DFT results

DFT (PBEsol) predicts that F6 Mo1 Sb1 [P-3, #147] (remark: not the ground state; doubtful: the cells may be in different spin or electronic states, so their differences needn't come from the stated change) has an energy relative to the R-3 ordering of 23.67 meV/atom. PET-OMAD-S (machine-learned potential) gives Au5 Bi1 In4 [P3m1, #156] (remark: without LO-TO splitting) a top zone-centre optical mode of 146 cm⁻¹. DFT (PBEsol) predicts that Cr1 Cu3 Ti4 [P4/mmm, #123] has a mean density of states in a window of roughly ±0.2 eV centred on E_F of 1.085 states/eV per atom, an electron spin polarization in an energy window around E_F of 2.52 % and a maximum atom-resolved spin moment of 0.441 Bohr magnetons. DFT-LDA predicts that TiPt4Cu [F-43m] has a formation energy per atom of -0.19 eV per atom. HSE12 gives Ag4 Ni1 [Immm, #71] (same cell size and shape as AuAg4) a mean density of states in a window of roughly ±0.2 eV centred on E_F of 0.288 states/eV per atom. rev-vdW-DF2 predicts that Mo1 S4 Se4 Ti3 [P3m1, #156] (same cell size and shape as MoSn3S4Se4) has a ⟨d_NN⟩ of 2.532 angstrom and a mean Ti-site bond distance (CN = 6) of 2.559 angstrom. r2SCAN meta-GGA gives Ag3 Al1 Ga2 S6 [P31c, #159] ([11-20] axis strained uniaxially by +0.8%) a unit-cell parameter c of 13.67 angstrom, a crystal density of 5.042 g/cm³, a ⟨d_NN⟩ of 2.419 angstrom, a min. Ag–1NN distance of 2.421 angstrom, a distance from silver to the furthest atom in its first coordination sphere of 2.753 angstrom and an average lateral strain of -0.245 %. PET-OMAD-S (machine-learned potential) gives Cd1 Pb1 Sn2 Te4 [Pmm2, #25] a lowest optical-branch frequency at the BZ center (negative for an imaginary mode) of 13.35 cm⁻¹. MACE-MPA-0 (machine-learned potential) gives Mn3 W5 [I4/mmm, #139] (remark: without LO-TO splitting) a top zone-centre optical mode of 226 cm⁻¹. r2SCAN meta-GGA gives F6 Fe1 Nb1 [Fm-3m, #225] (spin-polarized, FM) a mean density of states in a window of roughly ±0.4 eV centred on E_F of 0.587 states/eV per atom, an electron spin polarization in an energy window around E_F of -100 % and a maximum atom-resolved spin moment of 3.732 Bohr magnetons. HSE06 hybrid DFT gives a 2D sheet of Bi2 Ge2 Te5 an electron effective mass m* of 0.10 m₀. WC gives Pb1 Se6 Sn5 [C2/m, #12] a formation energy per atom of -0.53 eV per atom. PET-MAD-S 1.6 (machine-learned potential) gives Ba1 Bi1 Cd1 F1 [P4/nmm, #129] (remark: without LO-TO splitting) a top zone-centre optical mode of 213 cm⁻¹. HSE06 hybrid DFT predicts that Cd1 Cs1 F5 Rb2 [Immm, #71] has a calculated VBM–CBM gap of 6.23 eV. r2SCAN+rVV10 predicts that GaScN2 [P-3m1] has a formation energy per atom of -1.25 eV per atom. r2SCAN meta-GGA predicts that BeCd5S4Te2 [P3m1] (remark: doubtful: the gap is so narrow that the bands may be inverted) has an electron effective mass m* of 0.13 m₀. MACE-MPA-0 (machine-learned potential) gives Bi1 Fe1 Na2 O4 [P2/m, #10] a Debye temperature from elastic constants of 403.1 K. HSE06 hybrid DFT gives Hf1 Li4 Sc5 [P4/mmm, #123] (same cell size and shape as Sc5HfCu4) a mean density of states in a window of roughly ±0.2 eV centred on E_F of 0.910 states/eV per atom. In experiments on Bi1 Mn1 Rb1 (P4/nmm), the ordered moment is 4.24 μB (for Mn, at 4.2 K, by neutron diffraction, on a powder). r2SCAN meta-GGA gives Bi1 Mn1 Rb1 [P4/nmm, #129] (remark: not the ground state) a mean density of states in a window of roughly ±0.2 eV centred on E_F of 0.262 states/eV per atom, an electron spin polarization in an energy window around E_F of -76.03 % and a maximum atom-resolved spin moment of 4.437 Bohr magnetons. PET-OMat-S+D3(BJ) (machine-learned potential) predicts that S1 Se9 Sn3 Zr2 [P3m1, #156] has a formation energy per atom of -0.78 eV per atom. r2SCAN meta-GGA gives BaSrAu3 [Amm2] (at 4 GPa) a mean density of states in a window of roughly ±0.2 eV centred on E_F of 0.406 states/eV per atom. r2SCAN meta-GGA gives MgBe2Zn2S5 [R3m] (R3m order with 10% unlike pairs) a volume per atom of 18.0 Å^3/atom. evGW0@r2SCAN predicts that Au1 I3 Zn1 [C2/m, #12] (remark: doubtful: the cell's symmetry or starting geometry may have kept it from a lower structure) has an absorption edge at α = 10 μm⁻¹ of 2.829 eV, a R at 589 nm of 19.91 %, a refractive index at 589 nm of 2.611, an extinction coefficient at 589 nm of 0.018, a refractive index at 193 nm of 2.390 and an extinction coefficient at 193 nm of 1.136. PBEsol+DMFT predicts that Co4 Cu1 Ni3 [C2/m, #12] has a largest long-lived d-shell local moment in the paramagnetic state of 0.968 Bohr magnetons, a max. instantaneous d moment of 1.657 Bohr magnetons and a ratio of the quasiparticle effective mass to the band mass of 2.462.